KAg2PCl6 [R3], +2% biaxial strain in the (0001) plane
functional: DFT (PBEsol)
strain energy: 1.259 meV atom⁻¹
mean in-plane normal stress in the tension-positive convention: 0.354 GPa

TlSeS [P21/c]
functional: HSE12s
remark: doubtful: the cell's symmetry or starting geometry may have kept it from a lower structure
calculated bandgap energy: 1.20 eV

Mg2HgZnSe3S [Cm], at 4.5 GPa
functional: r2SCAN meta-GGA
hole effective mass m_h* harmonically averaged over directions: 0.394 mₑ

AuAsSe [P21/m], at 1.5 GPa
functional: WC
remark: doubtful
near-Fermi-level density of states (DOS, window half-width ≈ 0.2 eV): 0.428 states/eV per atom

Fe7Ni3 [C2/m], uniaxially strained by +2% along [001]
functional: BEEF-vdW
magnetic moment per atom: 1.91 μB per atom
experimental value: unstrained Fe0.7Ni0.3 (alloy, fcc, Fm-3m): saturation moment per atom = 1.16 μB (powder, 5 K, 5 μm single-crystal particles, magnetization curve extrapolation)

CaNiSi2 [R-3m]
functional: HSE06 hybrid DFT
Debye temperature from elastic wave velocities: 478.4 K

Ag2CdSiSeTe3 [P1], P1-type order, 42% pairs of dissimilar atoms
functional: HSE06 hybrid DFT
energy measured from that of the Cm ordering with an unlike-pair fraction of 50%: 2.262 meV atom⁻¹

Rb4PtAs2 [R-3m]
functional: vdW-DF3-opt2
cell volume per atom: 39.0 A^3/atom

Cs2InBiI6 [R-3]
functional: DFT (PBEsol)
remark: without LO-TO splitting
top zone-centre optical mode: 111 1/cm

NaInS2 [I-42d]
functional: OFR2
hole effective mass m_h* harmonically averaged over directions: 0.695 mₑ

Nb8Ga [I4/mmm]
functional: DFT (PBEsol)
incompressibility: 180 GPa

Sr2HfTiO6 [P4/mmm], at 10 GPa
functional: r2SCAN meta-GGA
cell volume per atom: 12.3 A^3/atom

RbAuS2 [Cmcm]
functional: DFT (PBEsol)
cell volume per atom: 33.6 A^3/atom

Hf3Pd [Pm-3n]
functional: DFT (PBEsol)
wavenumber of the lowest-lying optical phonon at the Brillouin zone centre (negative if imaginary): 75.63 1/cm

CoPt4Cu3 [I4/mmm]
functional: PBEsol+DMFT
maximum dynamically screened moment of a d shell in the paramagnetic state: 1.727 μ_B
largest unscreened (instantaneous) d-shell local moment: 1.957 μ_B

Cu2HgSiSeS2Te [Cm], +3% strain along the [001] axis, no transverse cell relaxation
functional: r2SCAN+D3(BJ)+SOC
remark: doubtful
hole effective mass m_h* harmonically averaged over directions: 0.839 mₑ

α-GeSe [Pnma], (001) in-plane biaxial strain of +3%
functional: PBEsol0
calculated bandgap energy: 1.92 eV
experimental value: unstrained GeSe (Pnma): band gap = 1.08 eV (powder, optical reflectance)

LiAgHgTaTe4 [P222]
functional: HSE06 hybrid DFT
near-Fermi-level density of states (DOS, window half-width ≈ 0.2 eV): 0.132 states/eV per atom

W2Si [P-31m], (0001) in-plane biaxial strain of -1%
functional: DFT (PBEsol)
spectral reflectance at 589 nm: 51.05 %
RI at 589 nm: 4.442
Im(ñ) at 589 nm: 2.585
RI at 193 nm: 1.406
Im(ñ) at 193 nm: 2.400

AgCdSbS4 [C2], I-4-type ordering
functional: r2SCAN meta-GGA
cell volume per atom: 26.8 A^3/atom

Cr8N [P42/mnm]
functional: DFT (PBEsol)
calculated bandgap energy: 0.00 eV

BaLa2O2 [I4/mmm]
functional: AM05
remark: doubtful: it relaxed to a cell whose proportions differ from the given one's by over 8%
cell volume per atom: 31.8 A^3/atom

MoRu2Ni [P4/mmm]
functional: MACE-MPA-0 (machine-learned potential)
G_VRH: 127.9 GPa
Hill-averaged Young's modulus: 334.3 GPa
elastic modulus C11: 434.1 GPa
elastic modulus C12: 209.6 GPa
elastic modulus C13: 233.3 GPa
elastic modulus C33: 376.4 GPa

Ag, (110) in-plane biaxial strain of -1.5%
functional: DFT (PBEsol)
cell volume per atom: 16.4 A^3/atom
experimental value: unstrained Ag (Fm-3m): volume = 17.06 Å³/atom (diffraction)